Simulation summary

[GGA-PBEsol] Mo₂Fe₂NiSi₄ (P3m1, No. 156): mean atomic volume = 13.6 Å^3/atom
[GGA-PBEsol] Ga₇As₆Sb (I-4m2, No. 119), biaxial ε∥ = -0.8%, (001) plane: calculated lowest direct bandgap = 0.184 eV
[GGA-PBEsol] MnTe (manganese monotelluride) (P6₃/mmc, No. 194), shear strain of +6.75% between the [11-20] and [0001] directions: average nearest-neighbor distance = 2.710 Å, min. Mn–1NN distance = 2.710 Å, first-shell Mn bond distance (max.) = 3.122 Å
[rSCAN] trigonal elemental selenium (P3₁21, No. 152) (remark: without LO-TO splitting): top zone-centre optical mode = 242 cm^-1 [experimental value: highest zone-centre phonon = 237 cm⁻¹ (trigonal, A1 mode, Raman scattering)]
[GGA-PBE] TiTa (Cmmm), +2.4% uniaxial strain along [100]: a-axis lattice constant = 3.355 Å, unit-cell edge length b = 4.597 Å, unit cell dimension c = 4.598 Å, mass density = 10.71 g/cm^3, average nearest-neighbor distance = 2.846 Å, min. Ta–1NN distance = 2.846 Å
[GGA-PBE] CoNiGe₂ (Pmc2₁, No. 26), shear strain of +2.25% between the [100] and [010] directions: DOS within ~0.2 eV of EF = 0.364 states/eV per atom, elastic strain energy = 1.745 meV/atom, shearing stress = 1.830 GPa
[PBE+D3(BJ)] Li2VF6 (P-3m1): spin polarization near EF = 100 %, max. atomic spin moment ms = 0.970 Bohr magnetons
[r2SCAN meta-GGA] CaSrTi2O6 (P4/mmm), at 1.5 GPa (remark: doubtful): mh* (harmonic average over directions) = 1.148 m₀
[PET-OMat-S (machine-learned potential)] ordered In₀.₄Al₀.₄Ga₀.₂N (C2, No. 5): modulus of rigidity (Hill average) = 86.93 GPa, E_Hill = 219.4 GPa
[DFT-LDA] Na₂In₂GeS₆ (Cc, No. 9): calculated lowest direct bandgap = 2.063 eV [experimental value: band gap = 3.17 eV (powder, 298 K, UV-vis diffuse reflectance)]
[GGA-PBEsol] ordered Zr₀.₅Ti₀.₅N (P4/mmm, No. 123), under uniaxial strain of -1.5% in the [001] direction, other dimensions fixed: DOS within ~0.2 eV of EF = 0.389 states/eV per atom, ⟨vF⟩ = 7.780 10⁵ m/s, elastic strain energy = 5.288 meV/atom, uniaxial stress (tension positive) = -10.13 GPa
[PBE+D3] InGaAs2 (P3m1): mean atomic volume = 26.4 Å^3/atom
[PBE+D3(BJ)] VPtSe₄ (C2/m, No. 12), biaxial ε∥ = +1.2%, (100) plane: total magnetic moment per atom = 0.21 Bohr magnetons per atom
[PET-OMat-S (machine-learned potential)] MoNb₂N₃ (P-3m1, No. 164): E_form = -0.64 eV/atom
[DFT-LDA] TiTaNbC3 (I4mm): E_form = -0.80 eV/atom
[DFT-LDA] GeSSe (P3m1, No. 156): lowest zone-center optical phonon frequency (negative if imaginary) = 34.64 cm^-1
[PBE0@PBE] In₂GeSiO₇ (Cm, No. 8), biaxial ε∥ = -2.4%, (010) plane: calculated energy gap = 4.82 eV
[PET-OMat-S (machine-learned potential)] CdMnCl4, sheet, +2% uniaxial strain in its plane, at right angles to a shortest lattice vector, other dimensions held: elastic strain energy = 1.541 meV/atom, 2D uniaxial stress σ (positive in tension) = 0.574 N/m
[PBE0@PBE] ordered Mg₀.₅Zn₀.₅O (R-3m, No. 166), -2.4% equibiaxial strain in (0001), other strain components zero: calculated energy gap = 5.21 eV [experimental value: Mg0.5Zn0.5O (alloy, P63mc): band gap = 4.5 eV (film)]
[GGA-PBE] cubic double perovskite caesium silver indium bromide, external pressure of 4.5 GPa: calculated energy gap = 0.00 eV [experimental value: Cs2AgInBr6 (Fm-3m) at ambient pressure: optical gap = 2.36 eV (powder, diffuse reflectance)]
[MACE-MPA-0 (machine-learned potential)] PbCaCd2O4 (P4/mmm) (remark: without LO-TO splitting): top zone-centre optical mode = 519 cm^-1
[mBJ] MgCd2Zn3O6 (Cm), +1.2% biaxial strain in the (100) plane: electron effective mass m* = 0.34 m₀
[SCAN] LiNbO3 (P4/mbm): mean atomic volume = 11.6 Å^3/atom [experimental value: LiNbO3 (R3c): volume = 10.62 Å³/atom (293 K, diffraction)]
[GGA-PBEsol] ordered Mg₀.₅Zn₀.₅Al₂Te₄ (F-43m, No. 216) (remark: doubtful): mean electronic dielectric constant ε∞ = 10.73, directionally averaged long-wavelength refractive index = 3.276